First-principles data

| Crystal | Space group | System | expt. | Theory | Remark | Volume per atom [Å^3/atom] |
|---|---|---|---|---|---|---|
| rhombohedral Bi2 Cu1 K5 | R-3m, #166 | - | - | DFT-r2SCAN | - | 37.6 |
| tetragonal Ag1 Sr5 | P4/mmm, #123 | +2% (100) biaxial strain | - | PET-MAD-S 1.6 (machine-learned potential) | - | 48.0 |
| 3R-TaSe2 | R3m, #160 | at 2 GPa | TaSe2 (P63/mmc) at ambient pressure: volume = 21.67 Å³/atom (diffraction) | HSE06+D3(BJ) | - | 19.8 |
| trigonal Hf3 S1 Se1 Te4 | P3m1, #156 | at 8 GPa | - | r²SCAN+D3(BJ) | - | 23.9 |
| TiZr3SSe7 | P3m1 | +1.2% biaxial strain in the (0001) plane | - | rVV10 | - | 25.2 |
| rhombohedral As1 Bi2 Te1 | R-3m, #166 | - | - | DFT-PBEsol | - | 29.2 |
| trigonal Co3 Cu1 In1 Sb1 | P3m1, #156 | - | - | DFT-PBEsol | - | 13.3 |
| orthorhombic C1 Cr2 Mo1 | Cmcm, #63 | -0.75% axial strain in the [100] direction | - | DFT-PBEsol | - | 10.3 |
| monoclinic As1 Bi1 P4 Y6 | C2/m, #12 | -0.8% axial strain in the [001] direction | - | MACE-MPA-0 (machine-learned potential) | - | 24.4 |
| hexagonal Au1 Sc1 Sn1 | P63/mmc, #194 | - | Au1 Sc1 Sn1 (F-43m): volume = 22.04 Å³/atom (diffraction) | PET-MAD-S 1.6 (machine-learned potential) | - | 20.7 |
| trigonal Al2 La1 O6 Sc1 | P-3m1, #164 | +0.5% axial strain in the [11-20] direction | - | optB88-vdW | - | 12.2 |
| hexagonal Ba1 Se1 | P63/mmc, #194 | - | Ba1 Se1 (Fm-3m): volume = 35.94 Å³/atom (diffraction) | DFT-r2SCAN | - | 44.5 |
| tetragonal Cu1 Nd1 Si1 | P4/nmm, #129 | - | Cu1 Nd1 Si1 (P63/mmc): volume = 20.01 Å³/atom (diffraction) | BEEF-vdW | doubtful: the cell isn't fully relaxed | 20.0 |
| VIrRhCo | Pmmm | at 8 GPa | - | AM05 | - | 12.1 |
| monoclinic As1 Se1 | P21/c, #14 | +1% axial strain in the [010] direction | unstrained As1 Se1 (P21/c): volume = 26.68 Å³/atom (diffraction) | rev-vdW-DF2 | - | 26.1 |
| tetragonal Hf1 S4 Sn1 | P-4m2, #115 | - | - | PET-OMat-S (machine-learned potential) | - | 23.9 |
| Mg2Ge5ZnO8 | P4mm | at 1 GPa | - | rev-vdW-DF2 | - | 13.7 |
| hexagonal Co2 Sn3 | P63/mmc, #194 | - | - | DFT-r2SCAN | - | 18.3 |
| orthorhombic Ge2 Pd5 Sr1 | Immm, #71 | at 12 GPa | - | MACE-MPA-0 (machine-learned potential) | - | 16.7 |
| Y2CuZn4Ga3 | P-4m2 | -2% biaxial strain in the (100) plane | - | DFT-HSE06 | - | 17.6 |
| rhombohedral Ca4 Te5 Zn1 | R-3m, #166 | - | - | DFT-r2SCAN | - | 30.8 |
| cubic Cr1 Cs1 O2 | Fd-3m, #227 | - | - | DFT-r2SCAN | doubtful | 19.4 |
| monoclinic Mo2 Ru3 W3 | Pm, #6 | at 20 GPa | - | MACE-MPA-0 (machine-learned potential) | - | 14.3 |
| tetragonal ordered In0.2Ga0.4Al0.4P | I-4m2, #119 | - | - | GFN1-xTB (tight binding) | - | 22.7 |